Simulation summary

Au substituting for Si in Nb3Si2 (P4/mbm) (1 in 12) was studied in HSEsol, where its density of states within about 0.4 eV of the Fermi level equals 0.381 states/eV per atom.
A neutral Ni(Ge) center (next to 6 Ni and 3 Ta) in TaNiGe (P-62m) (27-atom cell, from the pure elements) was studied in MACE-MPA-0 (machine-learned potential), where its formation energy equals 0.09 eV.
Within PBEsol+D3, BaMgSi(010) (Pnma) (11.9 Å film) is found to have an ionization potential of 2.55 eV.
KTlSe2 (I4/mcm) was studied in HSE06, where its computed band gap equals 2.00 eV.
TaSn₂PtSe₈ (Pm) was studied in r²SCAN+D3(BJ), where its density of states within about 0.4 eV of the Fermi level equals 0.216 states/eV per atom.
Within r2SCAN, a neutral V(Al) center in AuAlS₂ (P4₂/m) (32-atom cell) is found to have a mean outward shift of the defect site's first shell of neighbours of 0.070 Å and a largest shift of a host atom of 0.238 Å.
Within HSE06, YPtZnAl₂(100) (I4mm) (12.2 Å film) is found to have a density of states within about 0.2 eV of the Fermi level of 0.548 states/eV per atom.
Within r2SCAN, a neutral Nᵢ center in Sr₂TiTaO₆ (Fm-3m) (30-atom cell) is found to have a largest shift of a host atom of 0.325 Å.
Within EAM (force field), Ti₂Pt (I4/mmm) (remark: without LO-TO splitting) is found to have a highest zone-center phonon frequency of 262 cm⁻¹.
Mn₂CoO₆ (C2/m) was studied in rVV10 (remark: not the ground state), where its computed band gap equals 0.00 eV.
Ba₃Ga₂Ge₂(010) (Immm) (7.5 Å film) was studied in PET-OMat-S (machine-learned potential), where its surface energy equals 0.58 J/m².
InAlBSb₃ (Imm2) was studied in r2SCAN, where its lattice constant a equals 4.182 Å, its lattice constant b equals 4.200 Å, its lattice constant c equals 18.56 Å, its density equals 5.274 g/cm³, its mean distance to the nearest neighbour equals 2.550 Å and its shortest distance between two atoms equals 2.422 Å.
Within r²SCAN+D3(BJ)-ATM, a Se(P) center in ordered Ga₁.₅Al₁.₅N₂P (P-4m2) (1 in 8) is found to have a computed gap between filled and empty levels of 0.000 eV.
Ca₄BiAsO (Cmcm) was studied in EV93, where its computed band gap equals 1.10 eV.
Ni₅Zn₂As (I4/mmm) was studied in PBEsol (remark: without LO-TO splitting), where its highest zone-center phonon frequency equals 268 cm⁻¹.
A neutral Pt(Y) center (next to 6 S) in Y₅PtS₄ (I4/mmm) (30-atom cell) was studied in r2SCAN, where its density of states within about 0.4 eV of the Fermi level equals 0.463 states/eV per atom.
MgCe₂Cu₂ (P4/mbm) was studied in PBEsol, where its lattice constant a equals 7.687 Å, its lattice constant c equals 3.619 Å, its density equals 6.704 g/cm³, its mean distance to the nearest neighbour equals 2.808 Å and its shortest distance between two atoms equals 2.619 Å. Measurements on it find a = 7.874, c = 3.872 Å (X-ray diffraction).
Within r2SCAN, ordered SrGa₁.₅Al₀.₅ (P-6m2) is found to have a lattice constant a of 4.338 Å and a lattice constant c of 9.654 Å.
A thin film exposing the (110) face of PtAl (about 9 Å thick) was studied in optB88-vdW, where its work function equals 4.90 eV.
ordered Mg₀.₅Cd₀.₅Se (P3m1) was studied in r2SCAN, where its lattice constant a equals 4.282 Å and its lattice constant c equals 20.85 Å.
A P(Se) center (site 2 of 6) in BiAs₃Se₆ (P2₁/m) (1 in 24) was studied in PBEsol, where its substitution energy equals 1.25 eV.
Within HSE06, a (110) film of Ir5CoAl4 (about 8 Å thick) (remark: doubtful: the cells may be in different spin or electronic states, so their differences needn't come from the stated change) is found to have a net magnetic moment of 0.33 μB per atom.
Within PBEsol, the (100) surface of YbCuAs2 (P4/nmm) (5.8 Å film) is found to have a surface energy of 1.30 J/m².
Within AK13, a neutral Sb(Al) center (next to 2 As and 2 Sb) in ordered In₀.₂₅Al₀.₇₅As₀.₇₅Sb₀.₂₅ (P1) (32-atom cell) is found to have a computed widest gap near the Fermi level of 1.034 eV and a computed gap between filled and empty levels of 0.619 eV.
A neutral V(O) center (site 3 of 4) in ordered Mg₀.₈₇₅Zn₀.₁₂₅O (P4/mmm) (32-atom cell, from the pure elements) was studied in r2SCAN, where its formation energy equals 6.13 eV.
A Lu(Sr) center in strontium peroxide (SrO₂) (Cmcm) (1 in 12) was studied in vdW-DF, where its net spin moment of the cell equals 1 μB and its largest spin moment on one atom equals 0.468 μB.
Within PBEsol, a thin film exposing the (100) face of Ti₂NbC (about 10 Å thick (on the ordered crystal's own axes), with Cr for the outermost Ti) is found to have a mean distance to the nearest neighbour of 2.201 Å, a height between the outermost atoms of 7.681 Å and a distance from a replaced site to the nearest atom of the rest of the film of 1.964 Å.
A Na(Ca) center in CaCuF₅ (C2/c) (1 in 4) was studied in MACE-MPA-0+D3(BJ) (machine-learned potential) (remark: not the ground state), where its substitution energy equals 5.94 eV.
Within r2SCAN, a Ru(Hf) center (6-fold site) in Hf₃Ge₂ (P4/mbm) (1 in 18) is found to have a substitution energy of 1.69 eV.
Sn substituting for Si (site 3 of 3) in 5H-CaAlSi (P-6m2) (1 in 20) was studied in r²SCAN+SOC, where its density of states within about 0.4 eV of the Fermi level equals 0.313 states/eV per atom.
Zr₂TiS₃Se₃ (R3) was studied in PET-OMat-S+D3(BJ) (machine-learned potential), where its formation energy equals -1.41 eV per atom.
Ti4Au4Al3In (Imm2) was studied in PBEsol, where its volume equals 16.5 Å³ per atom.